First-principles data

trigonal TiAsCl [P3m1], ε_biax = +3% in the (0001) plane, all other strains zero
functional: PBE+D3(BJ)
remark: without LO-TO splitting
highest-frequency Γ mode without LO–TO splitting: 310 cm⁻¹

cubic HfCr3N4 [Pm-3m]
functional: DFT (PBEsol)
remark: not the ground state
atomic volume: 9.5 Å³ per atom

tetragonal Th2Cu [I4/mcm]
functional: DFT (LDA)
calculated band gap: 0.00 eV
lab value: band gap 0 eV (a metal, no gap)

rhombohedral Co3Ni2Si10 [R-3m], (11-20) in-plane biaxial strain of -4.5%
functional: DFT (LDA)
atomic volume: 11.7 Å³ per atom

Ru4Ge3Sn [R3]
functional: PET-MAD-S 1.6+D3(BJ) (machine-learned potential)
G_Hill: 70.87 GPa
Young's modulus (Voigt–Reuss–Hill average): 184.7 GPa
single-crystal elastic constant C11: 256.5 GPa
single-crystal elastic constant C12: 110.6 GPa
single-crystal elastic constant C13: 102.0 GPa
single-crystal elastic constant C33: 262.3 GPa

SnSSe, two-dimensional (2D) nanosheet
functional: PBE+rVV10L
remark: doubtful
ionization energy: 6.34 eV

rhombohedral ordered CdS0.5Te0.5 [R3m]
functional: PET-OMat-S (machine-learned potential)
bulk elastic modulus: 41 GPa

orthorhombic BaSrZr2O6 [Amm2], under uniaxial strain of +1.5% in the [010] direction, other dimensions fixed
functional: DFT (PBEsol)
nearest-neighbor distance averaged over all atoms: 2.214 Å
shortest bond length from Sr to its first coordination sphere: 2.680 Å
distance from strontium to the furthest atom in its first coordination sphere: 3.218 Å

rhombohedral SbFeO3 [R3c]
functional: DFT (PBEsol)
remark: not the ground state
ΔE_f: -1.21 eV atom⁻¹

rhombohedral RuCo [R-3m]
functional: DFT (PBEsol)
remark: not the ground state; doubtful
magnetization M: 0.29 Bohr magnetons per atom

vacancy-ordered double perovskite rubidium hexachlorostannate
functional: DFT (PBEsol)
remark: without LO-TO splitting
highest-frequency Γ mode without LO–TO splitting: 300 cm⁻¹
lab value: highest zone-centre phonon 318 cm⁻¹ (at room temperature, by Raman spectroscopy, on small crystals)

cubic Ta6AuCu [Pm-3]
functional: EAM (force field)
wavenumber of the lowest-lying optical phonon at the Brillouin zone centre (negative if imaginary): 56.98 cm⁻¹

hexagonal ReWS4 [P-6m2]
functional: DFT (LDA)
DOS near E_F (about ±0.2 eV): 0.586 states/eV per atom

rhombohedral ordered FeGe0.25Si0.75 [R3]
functional: DFT (PBEsol)
cell length a: 6.277 Å
lattice parameter c: 7.755 Å
density ρ: 7.158 g/cm^3
nearest-neighbor distance averaged over all atoms: 2.283 Å

SnGe [F-43m]
functional: GFN1-xTB (tight binding)
total-energy difference E − E_P3m1: -41.56 meV atom⁻¹

cubic AuGa2 [Fm-3m]
functional: r2SCAN+D3(BJ)
DOS near E_F (about ±0.2 eV): 0.285 states/eV per atom
average band velocity magnitude at E_F: 11.64 10⁵ m/s

orthorhombic SnSi2O6 [C222], uniaxial strain ε = -2.4% along [010]
functional: DFT (PBEsol)
cell length a: 5.228 Å
cell parameter along the b axis: 9.324 Å
lattice parameter c: 5.949 Å
density ρ: 3.102 g/cm^3
nearest-neighbor distance averaged over all atoms: 1.653 Å
shortest bond length from Si to its first coordination sphere: 1.615 Å

W2Mo2S5Se3, two-dimensional (2D) nanosheet
functional: DFT (PBEsol)
harmonic average of the effective mass of holes over crystal directions: 0.531 m0

CsRbPb2Sn2O7 [P3], +2% uniaxial strain along [1-100]
functional: DFT (PBEsol)
remark: doubtful: the cells may differ in a second way, such as a distortion that only some of them made, so their differences needn't come from the stated change
strain energy per atom: -0.074 meV atom⁻¹
axial stress under uniaxial loading (tensile positive): 0.870 GPa

rhombohedral TiTa [R-3m]
functional: revPBE
remark: doubtful: it includes the strain energy of another functional's geometry
total-energy difference E − E_P3m1: -12.65 meV atom⁻¹

trigonal ZrSiCSn [P3m1]
functional: PET-MAD-S 1.6 (machine-learned potential)
atomic volume: 19.3 Å³ per atom

orthorhombic Sn2BiNbO6 [Amm2]
functional: mBJ
remark: doubtful
m_e*: 0.80 m0

cubic HTlO2 [Pa-3]
functional: DFT (PBEsol)
atomic volume: 10.5 Å³ per atom

4H-zinc sulfide
functional: PBE+D3(BJ)
remark: doubtful: it includes the strain energy of another functional's geometry
total-energy difference E − E_R3m: 0.68 meV atom⁻¹

orthorhombic HfSi2O6 [C222]
functional: MACE-MPA-0+D3(BJ) (machine-learned potential)
atomic volume: 16.9 Å³ per atom

trigonal TaVCN [P31m], uniaxial strain ε = -1.5% along [11-20]
functional: DFT (r2SCAN)
DOS near E_F (about ±0.4 eV): 0.597 states/eV per atom
strain energy per atom: 3.608 meV atom⁻¹
axial stress under uniaxial loading (tensile positive): -7.506 GPa

orthorhombic V3CrO8 [Cmmm], (001) in-plane biaxial strain of +0.5%
functional: MACE-MPA-0 (machine-learned potential)
atomic volume: 10.3 Å³ per atom

tetragonal CoPd3Ni2Si3 [I-4m2]
functional: DFT (LDA)
DOS near E_F (about ±0.2 eV): 0.658 states/eV per atom

marcasite FeTe2 [Pnnm]
functional: DFT (PBE)
atomic volume: 21.2 Å³ per atom
lab value: volume 21.44 Å³/atom (diffraction)

rhombohedral ordered Sn0.25Ge0.75 [R3m]
functional: r2SCAN+D3(BJ)
atomic volume: 25.6 Å³ per atom

In2Te5 [I4/m]
functional: DFT (PBE)
harmonic average of the effective mass of holes over crystal directions: 0.300 m0

cubic Ni2CuAg [F-43m]
functional: MACE-MPA-0 (machine-learned potential)
remark: without LO-TO splitting
highest-frequency Γ mode without LO–TO splitting: 210 cm⁻¹